Simulation summary

r2SCAN predicts that Rb2HgPb (Cmcm) has an average volume per atom of 43 Å3/atom.
r²SCAN+U gives Ca3CeMn4O12 (calcium cerium manganese oxide) (Pm) an average volume per atom of 11 Å3/atom.
r2SCAN predicts that intermetallic LaAu4Zn9 (I4/mcm) has an average volume per atom of 17 Å3/atom.
r²SCAN+rVV10 gives Ba2UTe4 (barium uranium telluride) (Pbam) an average volume per atom of 40 Å3/atom.
r²SCAN+rVV10 gives OsKOBr4 (C2/m) an average volume per atom of 25 Å3/atom.
r²SCAN+U predicts that V4OF11 (C2) has an average volume per atom of 12 Å3/atom.
r²SCAN+rVV10 gives Th4SiPTe2 (P2/m) an average volume per atom of 29 Å3/atom.
r²SCAN+U gives Rb3LiPu2O6 (rubidium lithium plutonium oxide) (C2/m) an average volume per atom of 17 Å3/atom.
r2SCAN gives intermetallic RhIr7 (Fm-3m) an average volume per atom of 14 Å3/atom.
r²SCAN+rVV10 gives Ag2CsPSe4 (I222) an average volume per atom of 29 Å3/atom.
r2SCAN predicts that La3Ir2O (lanthanum iridium oxide) (C2/c) has an average volume per atom of 24 Å3/atom.
r²SCAN+rVV10 gives Rb3TlS3 (rubidium thallium sulfide) (C2/m) an average volume per atom of 34 Å3/atom.
r²SCAN+rVV10 predicts that C28H32MnN10O8 (P-1) has an average volume per atom of 9 Å3/atom.
r2SCAN gives CaSeO4 (Cmcm) an average volume per atom of 14 Å3/atom.
r2SCAN predicts that Rb2AlHF4 (P4/mmm) has an average volume per atom of 18 Å3/atom.
r2SCAN predicts that YCu11Si (C2/m) has an average volume per atom of 13 Å3/atom.
r2SCAN predicts that MgTeF6 (R-3) has an average volume per atom of 14 Å3/atom.
r2SCAN predicts that intermetallic Hf2NbMn8Al (P3m1) has an average volume per atom of 15 Å3/atom.
r2SCAN predicts that intermetallic Pd2CuAg5 (Pbam) has an average volume per atom of 16 Å3/atom.
r2SCAN predicts that Na3Sc3SnO8 (sodium scandium tin oxide) (R-3m) has an average volume per atom of 13 Å3/atom.
r2SCAN predicts that intermetallic La2PdZn4Al3 (P-4m2) has an average volume per atom of 20 Å3/atom.
r2SCAN predicts that intermetallic Cu3Au2Be2 (C2/m) has an average volume per atom of 12 Å3/atom.
r2SCAN gives intermetallic Ti2TaPd3 (Cmmm) an average volume per atom of 16 Å3/atom.
r²SCAN+rVV10 predicts that MgF2·2H2O (C2/m) has an average volume per atom of 8 Å3/atom.
r2SCAN predicts that intermetallic Nb2CoZn3 (P6_3/mmc) has an average volume per atom of 14 Å3/atom.
r2SCAN gives intermetallic Ca2Mg3Cu2 (Cmmm) an average volume per atom of 23 Å3/atom.
r2SCAN predicts that Sc3Rh2Pt (P4/mmm) has an average volume per atom of 17 Å3/atom.
r²SCAN+rVV10 predicts that C18H20N2Se2 (P-1) has an average volume per atom of 10 Å3/atom. In the lab, it shows a volume of 10.30 Å³/atom (296 K, diffraction).
r2SCAN gives Cs3H3P2O8 (Cm) an average volume per atom of 16 Å3/atom.
r2SCAN gives intermetallic Sc4Ni3Ru (P4/mmm) an average volume per atom of 16 Å3/atom.
r²SCAN+U predicts that KPuO(AsO4) (C2/c) has an average volume per atom of 16 Å3/atom.
r2SCAN predicts that intermetallic Ni4CuGa (C2/m) has an average volume per atom of 11 Å3/atom.